hcp aluminum by DFT-LDA → cell volume per atom 16 Å3/atom; vs measured: Al (Fm-3m): volume = 16.41 Å³/atom (diffraction)
tetragonal Si5C2Ge3 (I-4m2, No. 119), +2% isotropic strain within the (001) plane by DFT (PBEsol) → electronic DOS in a window of about ±0.2 eV centered on the Fermi energy 0.113 states/eV per atom
trigonal InGa3Se4 (P3m1, No. 156) by PBE+D3(BJ) → cell volume per atom 26 Å3/atom
PdS (P42/mmc), on the lattice of PtS by DFT (PBE) → theoretical bandgap energy 0.0 eV; vs measured: unstrained PdS (P42/m): optical gap = 1.6 eV (at an unstated temperature)
trigonal Hf2ZrS3Se3 (P3m1, No. 156) by r2SCAN+D3(BJ) → E_f -1.7 eV atom⁻¹
rhombohedral Te3MoO12 (R-3, No. 148), -0.5% isotropic strain within the (0001) plane by optB88-vdW → energy relative to the unstrained structure 0.307 meV per atom, average of the two in-plane principal stresses (tension taken as positive) -0.766 GPa
trigonal ReRu4Ir3 (P3m1, No. 156), -2% isotropic strain within the (11-20) plane by DFT (PBEsol) → strain perpendicular to the (11-20) plane 1.499 %
gamma-Cu3Sn (Fm-3m) by PET-OMat-S (machine-learned potential) → cell volume per atom 15 Å3/atom; vs measured: Cu3Sn (Cmcm): volume = 14.29 Å³/atom (293 K, diffraction)
LuTaS2Se2, atomically thin sheet by DFT (PBEsol) (remark: doubtful: it includes the strain energy of another functional's geometry) → E_f -1.2 eV atom⁻¹
cubic CoMgAl4O8 (F-43m, No. 216) by rigid-ion Morse (force field) → lowest Γ-point phonon frequency excluding acoustic modes (imaginary reported as negative) 211.7 cm⁻¹
orthorhombic BST50 (Amm2, No. 38), +0.5% isotropic strain within the (010) plane by DFT (PBE) → theoretical bandgap energy 2.1 eV; vs measured: Ba0.5Sr0.5TiO3 (alloy, Pm-3m): optical gap = 3.05 eV (film, spin-coated at 5500 rpm on Si(100), annealed 850 C, reflectance Tauc plot)
trigonal TiSiC2 (P3m1, No. 156), -2% isotropic strain within the (0001) plane by PBE0 → theoretical minimum direct band gap 2.191 eV
monoclinic Pb2Sn4Se3Te3 (P2/m, No. 10), -2.4% isotropic strain within the (001) plane by DFT (PBEsol) → length of lattice vector a 7.352 angstrom, lattice parameter b 4.262 angstrom, lattice parameter c 11.00 angstrom, density ρ 7.272 g cm⁻³, average nearest-neighbor distance 3.015 angstrom, min. Te–1NN distance 3.066 angstrom
orthorhombic CdSn5O6 (Pmm2, No. 25), -3% isotropic strain within the (001) plane by DFT-LDA → cell volume per atom 16 Å3/atom
monoclinic TaNbO5 (P2_1/m, No. 11), +1.2% isotropic strain within the (001) plane by SevenNet-l3i5 (machine-learned potential) → energy relative to the unstrained structure 4.302 meV per atom, average of the two in-plane principal stresses (tension taken as positive) 4.084 GPa
monoclinic MgPb2ZnTe4 (Pm, No. 6), P = 3 GPa by DFT (PBEsol) → density ρ 7.741 g cm⁻³, average nearest-neighbor distance 2.926 angstrom, mean distance d_avg of the 4 nearest atoms from the Pb site 3.152 angstrom